DFT results

When chalcopyrite MgSiP$_2$ is calculated with PET-OMAD-S (machine-learned potential), the cell volume per atom is 21 Å³/atom. Experimentally, MgSiP2 (I-42d) has a volume of 20.65 Å³/atom (diffraction).
We ran PBEsol on PbHfS$_3$ in R3c (-2.4% biaxial strain in the (0001) plane) and found that its cell volume per atom is 23 Å³/atom. Experiment gives unstrained PbHfS3 (Pnma) a volume of 23.40 Å³/atom (diffraction).
We ran LDA on Mn$_2$Pt$_2$PdNi in P4mm (remark: doubtful: it relaxed to a cell whose proportions differ from the given one's by over 8%) and found that its cell volume per atom is 13 Å³/atom.
When CoNi$_2$AuIn$_2$ in P$\bar{4}$m2 is calculated with r²SCAN (remark: not the ground state), the cell volume per atom is 16 Å³/atom.
We ran EAM (force field) on Ti$_4$CoNiAl$_5$ in Pm (-3% biaxial strain in the (010) plane) (remark: doubtful: it relaxed to a cell whose proportions differ from the given one's by over 8%) and found that its cell volume per atom is 16 Å³/atom.
We ran HSE12 on Rb$_2$LiInH$_6$ in Fm$\bar{3}$m and found that its cell volume per atom is 14 Å³/atom.
When SrMgPd$_4$Sn$_2$ in R$\bar{3}$m is calculated with r²SCAN, the cell volume per atom is 20 Å³/atom.
When ZrSi2 in Cmcm (at 15 GPa) is calculated with PBEsol, the cell volume per atom is 15 Å³/atom. When ZrSi2 (Cmcm) at ambient pressure is measured, the volume is 16.79 Å³/atom (diffraction).